Calculated properties

compound; symmetry; case; method; remark; mean atomic volume [Å3/atom]; observed
zinc-blende boron phosphide; F-43m; -1.5% uniaxial strain along [110]; PBEsol+D3(BJ); -; 11.2; unstrained BP (F-43m): volume = 11.77 Å³/atom (diffraction)
delta-titanium nitride; -; -; PET-OMat-S (machine-learned potential); -; 9.6; volume = 9.51 Å³/atom (diffraction)
NbIr; Pmma; -; r²SCAN; -; 15.9; NbIr (P4/mmm): volume = 15.68 Å³/atom (diffraction)
Li2IBr; P4/mmm; -; GGA-PBEsol; -; 23.0; -
hcp lutetium; -; -; PET-OMAD-S (machine-learned potential); -; 27.0; volume = 29.50 Å³/atom (diffraction)
rutile magnesium fluoride; -; at 3 GPa; DFT-LDA; -; 10.4; MgF2 (P42/mnm) at ambient pressure: volume = 10.73 Å³/atom (diffraction)
TiMo2; I4/mmm; -; PET-MAD-S 1.6 (machine-learned potential); -; 16.0; -
CaCu5; P6/mmm; -; DFT-LDA; -; 14.0; -
B11 ZrAg; P4/nmm; at 9 GPa; MACE-MPA-0 (machine-learned potential); -; 18.8; ZrAg (P4/nmm) at ambient pressure: volume = 19.85 Å³/atom (diffraction)
antifluorite potassium sulfide; -; at 3 GPa; GGA-PBEsol; -; 29.1; K2S (Fm-3m) at ambient pressure: volume = 33.65 Å³/atom (diffraction)
diamond (carbon); -; -1% biaxial strain in the (001) plane; AIREBO (force field); -; 5.5; unstrained C (Fd-3m): volume = 5.67 Å³/atom (293 K, diffraction)
Ta3TiC4; I4/mmm; -; GGA-PBEsol; -; 10.7; -
rock-salt titanium carbide; -; +1.6% biaxial strain in the (110) plane; RPBE; -; 10.6; unstrained TiC (Fm-3m): volume = 10.13 Å³/atom (diffraction)
KLiTe; P4/nmm; -; vdW-DF-cx; -; 29.8; volume = 30.12 Å³/atom (diffraction)
tin; Fm-3m; -; r²SCAN; -; 27.4; Sn (I41/amd): volume = 27.06 Å³/atom (298 K, diffraction)
alpha-quartz BeF2; P3121; -; r²SCAN; doubtful; 10.8; volume = 11.21 Å³/atom (100 K, diffraction)